Calculated properties

With PBE, we obtain for Zn9CrMg4 [No. 12] a cell parameter a of 11.28 Å, a b-axis lattice constant of 8.084 Å, a lattice parameter c of 5.281 Å and a conventional-cell β of 93.80 deg.
With PBEsol, we obtain for VLaO3 [No. 221] (remark: not the ground state) a V/N of 11.3 Å³ per atom. Experimentally, it has a volume of 11.96 Å³/atom (diffraction).
Calculations on AlP [No. 194] (pressurized to 2 GPa) with rev-vdW-DF2 yield a cell parameter a of 3.918 Å, a lattice parameter c of 6.844 Å, a theoretical density of 2.115 g cm⁻³, a mean NN distance of 2.262 Å and a mean bond length between the P site and its 3 nearest neighbours of 2.262 Å. Experiment gives AlP (cubic, F-43m) at ambient pressure a density of 2.4 g/cm³ (300 K).
With LDA, we obtain for Ca2AlTaO6 [I4/m] (at 8 GPa) (remark: doubtful) a hole effective mass (harmonic mean over directions) of 1.978 m_0.
With r²SCAN, we obtain for CuTi [No. 166] (remark: doubtful: it includes the strain energy of another functional's geometry) an energy relative to the P-6m2 phase of 1.32 meV per atom.
Calculations on SiGe [No. 156] with PBE0 yield a computed E_g^dir of 1.637 eV.
Calculations on alpha-Ga ([010] axis strained uniaxially by -1.6%) with MACE-MPA-0 (machine-learned potential) yield a strain energy per atom of 0.738 meV per atom and an applied uniaxial stress (σ > 0 for tension) of -0.719 GPa.
Calculations on Bi5SbSe3Te3 [No. 156] with GFN1-xTB (tight binding) yield a modulus of rigidity (Hill average) of 14.05 GPa, a Hill Young's modulus E_H of 39.30 GPa, a stiffness matrix element C11 of 85.42 GPa, a stiffness matrix element C12 of 54.59 GPa, a stiffness matrix element C13 of 56.25 GPa and a stiffness matrix element C33 of 78.07 GPa.
Calculations on PbSi2CGe2 [No. 156] with PBEsol yield a D(E) averaged from about 0.2 eV below to about 0.2 eV above E_F of 0.280 states/eV per atom.
Calculations on S [C2/m] with MS2 yield a V/N of 19.2 Å³ per atom. When S (Fddd) is measured, the volume is 25.78 Å³/atom (diffraction).
Calculations on BiSe3 [No. 123] with PBE (remark: doubtful) yield a D(E) averaged from about 0.2 eV below to about 0.2 eV above E_F of 0.632 states/eV per atom and an average Fermi velocity of 8.975 10⁵ m/s.
With GLLB-SC, we obtain for SrLi2GeS4 [No. 121] (+1.6% (001) biaxial strain) a CBM effective mass of 0.49 m_0.
With LDA, we obtain for ZrPbO3 [No. 38] (-3% (001) biaxial strain) a CBM effective mass of 0.36 m_0.
With MACE-MPA-0 (machine-learned potential), we obtain for hcp Cu [No. 194] a modulus of rigidity (Hill average) of 46.21 GPa, a Hill Young's modulus E_H of 124.0 GPa, an energy relative to the I4/mmm phase of -30.13 meV per atom, a ν (Hill average) of 0.341, a v_L (polycrystal) of 4.680 km/s and a polycrystalline transverse sound velocity of 2.297 km/s. Experiment gives Cu (Fm-3m) a Poisson's ratio of 0.34 (polycrystal, 295 K) and a longitudinal speed of sound of 4.86 km/s (298 K, isotropic average from elastic moduli). Experiment gives Cu (fcc, Fm-3m) a shear modulus of 48.3 GPa and a transverse speed of sound of 2.3 km/s. Experiment gives Cu (phase not stated) a Young's modulus of 120 GPa (173 K).
With PBEsol, we obtain for HgZn3Te4 [P3m1] a V/N of 29.4 Å³ per atom.
With TPSS, we obtain for PdPtGeSi [No. 11] (+1% (100) biaxial strain) a V/N of 15.8 Å³ per atom.